Computed values

lanthanum scandium rhodium telluride (LaScRh2Te2) [P-4m2] by SCAN0 -> calculated smallest valence-to-conduction band gap at the same k-point 1.726 eV
bismuth gallium tungsten oxide (BiGaWO6) [P312] by SCAN+rVV10 -> calculated smallest valence-to-conduction band gap at the same k-point 2.001 eV
Mg6Te5Se [C2/m], [001], [010] shear strain component = +2.4% by M05 -> calculated smallest valence-to-conduction band gap at the same k-point 2.052 eV
PdN2F14 [I4/m], +3% equibiaxial strain in (001) by DD-RSH-CAM -> calculated smallest valence-to-conduction band gap at the same k-point 9.649 eV
AgCdPS4 [I-4] by HSE06 -> calculated smallest valence-to-conduction band gap at the same k-point 3.678 eV, harmonic mean of the directional hole effective masses 0.773 m_e
CBrN [R3m] by HISS+SOC -> calculated smallest valence-to-conduction band gap at the same k-point 7.645 eV
Ba3RhC3N3 [P63/m], uniaxially strained by +1.6% along [11-20] by LDA -> calculated smallest valence-to-conduction band gap at the same k-point 1.208 eV
NICl6 [P-421m] by HSE06+D3 -> calculated smallest valence-to-conduction band gap at the same k-point 2.718 eV
RbGeCl3 [R-3] by GW (G₀W₀@r2SCAN) -> calculated smallest valence-to-conduction band gap at the same k-point 6.902 eV [expt.: RbGeCl3 (P21/m): optical gap 3.9 eV (powder, UV-visible absorption edge)]
P [R-3m], uniaxially strained by +2.4% along [0001] by rVV10 -> calculated smallest valence-to-conduction band gap at the same k-point 2.553 eV [expt.: unstrained P (black phosphorus, Cmce): band gap 0.31 eV (300 K)]
ordered Cs0.5Rb0.5CaAs [P4mm] by HSE06 -> calculated smallest valence-to-conduction band gap at the same k-point 2.245 eV, harmonic mean of the directional hole effective masses 0.990 m_e
CS2 [P42/mnm], +1.5% equibiaxial strain in (001) by mBEEF -> calculated smallest valence-to-conduction band gap at the same k-point 3.577 eV
C17H10N5O8Te4 [P-1] by mTASK -> calculated smallest valence-to-conduction band gap at the same k-point 0.992 eV
Pb4CdS3Se2 [I4/mmm], +2.4% uniaxial strain along [001], other dimensions held by GW (G₀W₀@r2SCAN) -> calculated smallest valence-to-conduction band gap at the same k-point 1.145 eV
B4P3As [I-42m], uniaxially strained by -2% along [001] by DD-RSH-CAM -> calculated smallest valence-to-conduction band gap at the same k-point 1.687 eV
C5H4O3 [P21/c] by HSE06+D3 -> calculated smallest valence-to-conduction band gap at the same k-point 4.722 eV
Nb3VO8F4 [Pmm2], at the lattice parameters of TaNb3O8F4 by r2SCAN -> calculated smallest valence-to-conduction band gap at the same k-point 1.799 eV
LiSr4TaNb2O12 [I4/mmm] by GW (G₀W₀@r2SCAN) -> calculated smallest valence-to-conduction band gap at the same k-point 4.486 eV
C14H16N2Se6 [P-1], P = 4 GPa by DD-r2SCANH -> calculated smallest valence-to-conduction band gap at the same k-point 1.755 eV
rhombohedral S [R-3], at 4 GPa by HSE06+D3 -> calculated smallest valence-to-conduction band gap at the same k-point 2.973 eV
Al5GaN5As [P1], -1.2% biaxial strain in the (001) plane by DD-PBE0 -> calculated smallest valence-to-conduction band gap at the same k-point 2.337 eV
Sn2SeTe, sheet, +1% biaxial strain in its plane by evGW0@r2SCAN -> calculated smallest valence-to-conduction band gap at the same k-point 1.864 eV
In4Al2NP5 [Pm] by HSE06 -> calculated smallest valence-to-conduction band gap at the same k-point 0.488 eV
Ga2Al4As5P [P3m1] by HSE06 -> calculated smallest valence-to-conduction band gap at the same k-point 1.944 eV, median optical excitation energy 5.215 eV
GaS [P-3m1] by HSE06+D3 -> calculated smallest valence-to-conduction band gap at the same k-point 2.647 eV, stiffness matrix element C44 7.36 GPa, Poisson's ratio (Voigt–Reuss–Hill average) 0.109 [expt.: GaS (P63/mmc): smallest direct gap 3.05 eV]
magnesium zinc oxide (Mg2Zn5O7) [Imm2], ordered Imm2 structure with 48% unlike-atom pairs by HSE06 -> calculated smallest valence-to-conduction band gap at the same k-point 2.967 eV, E − E(Imm2 order, 29% unlike pairs) -3.283 meV/atom
PbCdSTe [R3m] by HSE06 -> calculated smallest valence-to-conduction band gap at the same k-point 1.136 eV
GaAl4BP6 [Cm] by GW (G₀W₀@PBEsol) -> calculated smallest valence-to-conduction band gap at the same k-point 1.849 eV
C6H12N2PdS4 [P-1], -2% equibiaxial strain in (100) by DSH -> calculated smallest valence-to-conduction band gap at the same k-point 4.984 eV
Sc2ZnGeO5 [P3m1] by LDA -> calculated smallest valence-to-conduction band gap at the same k-point 2.193 eV
Cd2SO4 [P2/c] by LDA -> calculated smallest valence-to-conduction band gap at the same k-point 2.467 eV
Li8TiSnO8 [Amm2] by DD-RSH-CAM -> calculated smallest valence-to-conduction band gap at the same k-point 7.203 eV